RuCu2Al6 [P-3m1] by LAK => density of states within about 0.4 eV of the Fermi level 0.366 states/eV per atom
PbSe [Cmcm], two-dimensional crystal, 1L by LDA => electron affinity 3.48 eV; vs lab value: PbSe (Fm-3m): electron affinity = 4.2 eV
RuWO4 [Cmmm], (100) surface plane, film 6.8 angstroms in thickness by GGA-PBEsol => work function 5.71 eV
WIrO4 [I41md], neutral W vacancy, 24-atom cell by r²SCAN => mean outward shift of the defect site's first shell of neighbours 0.209 Å, largest shift of a host atom 0.379 Å
B11 TiAg [P4/nmm], (110) surface, 6.1 Å film by GGA-PBEsol => work function 4.14 eV
monoclinic InSe [C2/m], sheet, 4 layers by HSE06@PBE => calculated band gap 1.83 eV; vs lab value: InSe (R3m): band gap = 1.48 eV (nanostructure, 5 layers, 300 K, Photoluminescence)
ordered In0.4Ga0.4Al0.2P0.8As0.2 [Cm] by GGA-PBEsol => hole mass (harmonic mean over directions) 0.195 m_e, energy of mixing from Ga4AlP4As and In4AlP4As in the Cm structure 12.94 meV/atom
In3Ag2Au3Pd4 [Imm2], In-site Hg (next to 3 Ag, 4 Au and 5 Pd), with 16.7% mercury by GGA-PBE => density of states within about 0.4 eV of the Fermi level 0.337 states/eV per atom
Bi2Ni2HfSr [R3m], Ni-site Al (4-fold site), with 25% aluminum by revTPSS => density of states within about 0.4 eV of the Fermi level 0.379 states/eV per atom
GaInNAs [P3m1], neutral As vacancy, supercell size: 36 atoms by GGA-PBEsol => density of states within about 0.4 eV of the Fermi level 0.105 states/eV per atom
ordered Sn0.75Ge0.25O [I4mm], two-dimensional crystal, 1L by HSE06@PBE => ionization energy 6.11 eV
ordered Cs0.5Rb0.5Cl0.5I0.5 [R3m], (11-20) surface plane, film 7.7 angstroms in thickness by LAK (remark: doubtful: it includes the strain energy of another functional's geometry) => surface energy 0.22 J/m2